Calculated properties

SCAN run on ZnMn2O4 (zinc manganite) (space group I41/amd) finished: formation energy = -2.0 eV per atom [experimental value: formation enthalpy = -1337 kJ/mol, or -1.9796 eV/atom (hetaerolite, 298.15 K)]
DFT (r2SCAN) run on LiBa4Ga5Se12 (space group P-421c) finished: computed least direct gap = 2.40 eV
hybrid DFT (HSE06) run on YIG garnet, on the r2SCAN+rVV10 structure (remark: on the structure from r²SCAN+rVV10, of the electrons alone, at long wavelengths) finished: refractive index = 2.15, birefringence = 0.000 [experimental value: refractive index = 2.19 (garnet, single crystal, at 1550 nm)]
RPBE run on spinel tricobalt tetrasulfide finished: formation energy = -0.3 eV per atom [experimental value: formation enthalpy = -359.2 kJ/mol (298 K)]
r2SCAN with independent particles and HSE06's gap, where absorption reaches 1 per μm run on monoclinic nickel diphosphide, on the r2SCAN structure (remark: by direct transitions alone, 0.41 eV above the indirect gap) finished: computed optical gap = 1.50 eV [experimental value: optical gap = 0.73 eV (300 K, direct)]
r2SCAN+D4 run on xenotime yttrium phosphate finished: computed least direct gap = 6.83 eV [experimental value: band gap = 8.1 eV]
vdW-DF-cx run on gurimite (barium orthovanadate) finished: volume = 16 Å³ per atom [experimental value: volume = 15.88 Å³/atom (diffraction)]
hybrid DFT (HSE06) run on cubic cobalt(II) oxide (space group Fm-3m), on the r2SCAN+U structure (remark: on the structure from r²SCAN+U, of the electrons alone, at long wavelengths) finished: refractive index = 2.22, birefringence = 0.0120 [experimental value: refractive index = 2.3 (at 589 nm)]
MS2 run on Co2FeSi (space group Fm-3m) finished: spin moment of Co = 1.49 μB, spin moment of Fe = 2.97 μB [experimental value: ordered moment = 1.2 μB (L2_1 full Heusler, for Co, 300 K, XMCD at L2), ordered moment = 2.6 μB (L2_1 full Heusler, for Fe, 300 K, XMCD at L2)]
DFT (r2SCAN) run on Fe3C-type Pd3Si finished: volume = 15 Å³ per atom
DFT (PBEsol) run on rhombohedral antimony (space group R-3m) finished: elastic constant C33 = 53.9 GPa, elastic constant C44 = 42.7 GPa, elastic constant C66 = 39.9 GPa [experimental value: C33 = 45 GPa (single crystal, 295 K), C44 = 39.3 GPa (single crystal, 295 K), C66 = 34.2 GPa (single crystal, 298 K)]
PBE0 run on tarapacaite (potassium chromate) finished: volume = 17 Å³ per atom [experimental value: volume = 16.84 Å³/atom (diffraction)]
B3LYP run on C49 zirconium disilicide (remark: perhaps far from converged in the k-mesh) finished: elastic constant C33 = 284 GPa, elastic constant C44 = 94.2 GPa, elastic constant C66 = 98.8 GPa
PBE0 run on stage-1 rubidium graphite finished: Debye temperature = 763 K [experimental value: Debye temperature = 361.9 K (calorimetric, low-temperature calorimetry)]
SCAN run on Na2Ga2GeS6 (space group Fdd2) finished: formation energy = -0.9 eV per atom
DFT-LDA run on chalcopyrite ZnSnP2 (space group I-42d) finished: volume = 22 Å³ per atom
hybrid DFT (HSE06) run on rock-salt manganese(II) oxide (space group Fm-3m) finished: computed band gap = 2.9 eV [experimental value: band gap = 3.6 eV]
r2SCAN-L run on CdCl2 (cadmium chloride) (space group R-3m) (remark: without LO-TO splitting) finished: highest zone-center phonon frequency = 220 cm⁻¹
vdW-DF3-opt2 run on Rb4Ge(P2S6)2 (space group C2/c) finished: volume = 26 Å³ per atom [experimental value: volume = 27.35 Å³/atom (293 K, diffraction)]
DFT (r2SCAN) run on InBr3 (indium(III) bromide) (space group C2/m) finished: lattice constant a = 6.815 Å, lattice constant b = 11.793 Å, lattice constant c = 6.941 Å [experimental value: a = 6.646, b = 11.641, c = 6.633 Å (diffraction, on the paper's own axes)]
B3LYP run on K3B6O10Cl (space group R3m) finished: computed band gap = 7.1 eV
r2SCAN+D4 run on PbF2 (space group Fm-3m) finished: computed band gap = 4.9 eV [experimental value: band gap = 5.0 eV (CaF2 type, approximate)]
vdW-DF-cx run on Pd2Ga (space group Pnma) finished: volume = 14 Å³ per atom [experimental value: volume = 14.43 Å³/atom (295 K, diffraction)]
BEEF-vdW run on PrLuSe3 (space group Cmcm) (remark: 4f levels left out) finished: computed band gap = 0.6 eV [experimental value: band gap = 1.56 eV (powder, diffuse reflectance)]
SCAN run on ErCl3 (erbium chloride) (space group C2/m) (remark: 4f levels left out) finished: computed least direct gap = 5.50 eV
SCAN run on Ba (barium) (space group Im-3m) finished: elastic constant C33 = 12.0 GPa, elastic constant C44 = 9.1 GPa, elastic constant C66 = 9.1 GPa [experimental value: C44 = 10 GPa (bcc)]
B3LYP run on half-Heusler LiCdP (space group F-43m) finished: lattice constant a = 6.176 Å [experimental value: a = 6.1 Å (MgAgAs type)]
BEEF-vdW run on LuSi (lutetium monosilicide) (space group Cmcm) finished: volume = 20 Å³ per atom
r2SCAN0 run on CaTa2O6 (calcium metatantalate) (space group Pnma) finished: static dielectric constant = 36 [experimental value: CaTa2O6 (phase not stated): static permittivity = 21.2 (ceramic, microwave frequency)]
SCAN run on Cs2HfF6 (cesium hexafluorohafnate) (space group P-3m1) (remark: without LO-TO splitting) finished: highest zone-center phonon frequency = 596 cm⁻¹
PBE+D3 run on BaHo2ZnO5 (space group Pnma) finished: lattice constant a = 12.280 Å, lattice constant b = 5.689 Å, lattice constant c = 7.043 Å [experimental value: a = 12.348, b = 5.715, c = 7.074 Å (diffraction, on the paper's own axes)]
BLYP run on EuRu4Sb12 (space group Im-3) finished: longitudinal speed of sound = 4.08 km/s, transverse speed of sound = 2.26 km/s, Debye temperature = 251 K [experimental value: Debye temperature = 262 K (filled skutterudite, single crystal, calorimetric, with separate Einstein mode)]